According to PBE+U, ilmenite-type MnGeO3 (space group R-3) has a largest single-site spin moment (m_max) of 4.562 μ_B. When MnGeO3 (R-3) is measured, the ordered moment is 4.6 μB (for Mn, at 4.2 K, by neutron diffraction, on a powder). At the rigid-ion Morse (force field) level, MgZnO₂ (space group R3̄m, rhombohedral) (-0.5% [112̄0] uniaxial strain) (remark: without LO-TO splitting) shows an ω_max(Γ) of 710 cm-1. According to SCAN, a two-dimensional structure of Pt₃TeSSe₄ (uniaxially strained by +0.8% along a shortest lattice vector) (remark: doubtful) has a conduction band minimum below the vacuum level of 4.6 eV. According to DFT-PBEsol, Al₂ScN₃ (space group P3m1, trigonal) (same cell size and shape as Al₂GaN₃) has a static dielectric constant ε0 of 10. At the DFT-PBE level, cubic CsGeBr3 (space group Pm-3m) shows a hole effective mass (harmonic mean over directions) of 0.077 mₑ. According to DFT (LDA), Sn₂S₃Se (space group P3m1, trigonal) has a hole effective mass (harmonic mean over directions) of 0.592 mₑ. According to DFT (LDA), HfTi3Si4 (space group Pm) (-3% biaxial strain in the (001) plane) has a density of states N(E) averaged over approximately EF ± 0.2 eV of 0.299 states/eV per atom, a strain-induced change in total energy of 25.94 meV atom⁻¹ and an avg. in-plane stress (+ = tension) of -9.466 GPa. At the DFT-PBE level, AlN (under 10 GPa) (remark: without LO-TO splitting) shows an ω_max(Γ) of 746 cm-1. Measurements on AlN (F-43m) find a highest zone-centre phonon of 646 cm⁻¹ (film, infrared spectroscopic ellipsometry). At the GFN1-xTB (tight binding) level, Ga₅AlP₄As₂ (space group Cm, monoclinic) ((100) plane strained biaxially by -3%) shows a cell volume per atom of 22 Å^3/atom. According to DFT-PBE, Ga (space group Cmce, orthorhombic) ((100) plane strained biaxially by -1%) (remark: doubtful: the k-mesh, or the interpolation on it, may be too coarse) has a cell volume per atom of 20 Å^3/atom. Experimentally, unstrained Ga (Cmce) has a volume of 19.59 Å³/atom (diffraction). At the DFT-HSE06 level, a two-dimensional structure of InCr₃O₄Cl₄ (strained +1.5% along both in-plane axes) (remark: doubtful) shows an ionization potential (IP) of 7.6 eV. According to revTPSS, TaMn2 (space group P63/mmc) has a formation energy from the elements of -0.2 eV/atom. Experiment gives it a formation enthalpy of -43 kJ/mol (give or take 0.026, by direct synthesis calorimetry). According to GFN1-xTB (tight binding), In4P3As (space group Cm) (-1% biaxial strain in the (010) plane) has a strain-induced change in total energy of 1.709 meV atom⁻¹ and an avg. in-plane stress (+ = tension) of -1.016 GPa. According to DFT-PBEsol, Ba₂Cu₂PSb (space group P6̄m2, hexagonal) ((0001) plane strained biaxially by +2%) has an avg. in-plane stress (+ = tension) of 1.937 GPa. According to DFT-PBEsol, Al₃PAsSb (space group Imm2, orthorhombic) (same cell size and shape as Ga₃PAsSb) has a computed direct gap Eg,dir of 1.107 eV. According to PET-OMAD-S+D3(BJ) (machine-learned potential), Y₂ScAlN₄ (space group Cm, monoclinic) has a formation energy from the elements of -1.8 eV/atom.